First-principles data

formula; space group; system; experiment; method; remark; result
In2AlGaS2Se2; Pm; -; -; rVV10; -; bulk elastic modulus 32 GPa
10H-zinc sulfide; -; -0.8% (0001) biaxial strain; unstrained ZnS (F-43m): highest zone-centre phonon 277.5 cm⁻¹ (16 K, Raman scattering); r2SCAN; without LO-TO splitting; highest Γ-point phonon frequency 346 cm⁻¹
MgCoO2; P4/mmm; -; -; PBEsol; not the ground state; "electronic density of states near the Fermi level (within about 0.2 eV) 0.986 states/eV per atom; mean carrier speed at the Fermi energy 1.668 10⁵ m/s; electron spin polarization in an energy window around EF -67.92 %; G_VRH 74.32 GPa; Young's modulus E in the Hill approximation 193.8 GPa; elastic stiffness coefficient c11 236.2 GPa"
InGeSbI6; P312; -; -; PBEsol; -; V/N 40.6 Å³ per atom
AgSn4; Ccce; -; -; OFR2; -; electronic density of states near the Fermi level (within about 0.2 eV) 0.465 states/eV per atom
Al1 Ga1 Ni2; P4/mmm; -; -; r2SCAN; -; "electronic density of states near the Fermi level (within about 0.2 eV) 0.418 states/eV per atom; mean carrier speed at the Fermi energy 7.095 10⁵ m/s; direction-averaged Drude plasma frequency 7.249 eV; intraband plasma energy for polarisation parallel to the basal plane 7.408 eV; free-carrier plasma energy in the c direction 6.920 eV; bulk resistivity × MFP, directional mean 7.329 10⁻¹⁶ Ω m²"
Ca1 Ge1; Cmcm; +3% (001) biaxial strain; -; MACE-MPA-0 (machine-learned potential); without LO-TO splitting; highest Γ-point phonon frequency 193 cm⁻¹
Ag2 Au2 Cu1 Sn1; R3m; -; -; PET-MAD-S 1.6 (machine-learned potential); -; ΔHf 0.14 eV per atom